| Crystal | Symmetry | Case | Method | Remark | Result | observed |
|---|---|---|---|---|---|---|
| monoclinic BiGe2In3Te8 | Pm, no. 6 | - | r²SCAN | - | density 6.587 g/cm³; mean distance to the nearest neighbour 2.876 Å; lattice constant a 7.230 Å; lattice constant b 4.171 Å; lattice constant c 14.44 Å; β of the conventional cell 95.41 ° | - |
| HfZrO4 | P-4m2 | at 6 GPa | HSE06@PBE | - | calculated band gap 6.29 eV | - |
| rhombohedral Cd5S4Te | R-3m, no. 166 | - | PET-MAD-S 1.6 (machine-learned potential) | - | bulk modulus 74 GPa | - |
| Hf3Zr2N5 | R-3m | -2% uniaxial strain along [1-100] | PBEsol | - | volume 11.4 Å³/atom | - |
| hexagonal Al5Lu | P6/mmm, no. 191 | - | PBEsol | - | density of states within about 0.2 eV of the Fermi level 0.553 states/eV per atom | - |
| rhombohedral Al3InO6 | R-3, no. 148 | R-3 chemical order, 50% hetero-pairs | LDA | - | calculated band gap 3.44 eV | - |
| orthorhombic Ge2SiSn | Pmm2, no. 25 | P = 1 GPa | PBE | - | longest distance from Ge to its first shell of neighbours 2.629 Å; change in volume -1.793 % | - |
| cubic AlGaNi2 | Fm-3m, no. 225 | - | r²SCAN | - | lowest optical phonon at the zone centre (negative if imaginary) 164.5 cm⁻¹ | - |
| FeB-type hafnium monosilicide | - | - | PBE | - | longest distance from Si to its first shell of neighbours 2.893 Å | - |
| hexagonal Ga2SeTe | P-6m2, no. 187 | - | optB86b-vdW | doubtful: the gap is so narrow that the bands may be crossed or inverted | calculated smallest direct gap 0.119 eV | GaTe0.5Se0.5 (alloy, monoclinic, C2/m): band gap = 1.8 eV (nanostructure, photoluminescence) |
| rhombohedral zinc tin trioxide | R3c, no. 161 | biaxially strained by -1.2% in the (0001) plane | PET-OMAD-S (machine-learned potential) | - | volume 11.2 Å³/atom | - |
| InGaSe2 | P-6m2 | - | PBE0@PBE | - | calculated smallest direct gap 1.813 eV | - |
| trigonal CGe2Si3 | P3m1, no. 156 | - | LDA | - | density of states within about 0.2 eV of the Fermi level 0.134 states/eV per atom | - |
| trigonal CdS4Zn3 | P3m1, no. 156 | +2.4% axial strain in the [1-100] direction | PBEsol | - | electron effective mass 0.15 m_e | - |
| SrNb2O6 | P4/mmm | - | PET-OMat-S (machine-learned potential) | - | volume 14.3 Å³/atom | SrNb2O6 (P21/c): volume = 13.18 Å³/atom (diffraction) |
| B1 indium(III) nitride | - | biaxially strained by +0.8% in the (001) plane | GFN1-xTB (tight binding) | without LO-TO splitting | highest zone-center phonon 267 cm-1 | InN (F-43m): highest zone-centre phonon = 457 cm⁻¹ (film, Raman scattering) |